Calculated properties

NaAuHfO₃ (P2₁/m, no. 11) / r²SCAN / average volume per atom 14.5 Å^3/atom
CdGaAlSnP₄ (I4̄, no. 82) / r²SCAN / average volume per atom 22.7 Å^3/atom
TiWO₅ (P2₁, no. 4) / r²SCAN+rVV10 / average volume per atom 11.2 Å^3/atom
W2MoN5 (P3) / r²SCAN / average volume per atom 13.2 Å^3/atom
ZnInGaS₄ (I4̄, no. 82) / r²SCAN+rVV10 / average volume per atom 22.0 Å^3/atom
MnFe₄N₅ (I4̄, no. 82) / r²SCAN / average volume per atom 10.9 Å^3/atom
Fe2NiGa (P4/nmm) / r²SCAN / average volume per atom 11.7 Å^3/atom [observed: Fe2NiGa (Fm-3m): volume 12.07 Å³/atom (diffraction)]
Cs₂NiO₃ (Cmcm, no. 63) / r²SCAN / average volume per atom 22.2 Å^3/atom